DFT results

Task: estimate the PET-OMat-S+D3(BJ) (machine-learned potential) result for zircon (ZrSiO4) (-1% equibiaxial strain in (110)).
Answer: cell volume per atom 10.9 Å³ per atom
Experiment gives unstrained ZrSiO4 (I41/amd) a volume of 10.99 Å³/atom (diffraction).

Q: What does PET-OMat-S (machine-learned potential) give for CrLiBr4 (space group I-4, tetragonal)?
A: The enthalpy of formation is -1.03 eV/atom.

Q: What does r²SCAN+D3(BJ) give for downeyite (SeO2) (-2% equibiaxial strain in (001))?
A: The cell volume per atom is 14.1 Å³ per atom.
Measurements on unstrained SeO2 (P42/mbc) find a volume of 14.75 Å³/atom (286 K, diffraction).

Task: estimate the r²SCAN+rVV10 result for SnSe (space group R-3m, rhombohedral) (fixed GeSe cell).
Answer: min. optical phonon freq. at Γ (imag. as negative) 68.01 cm^-1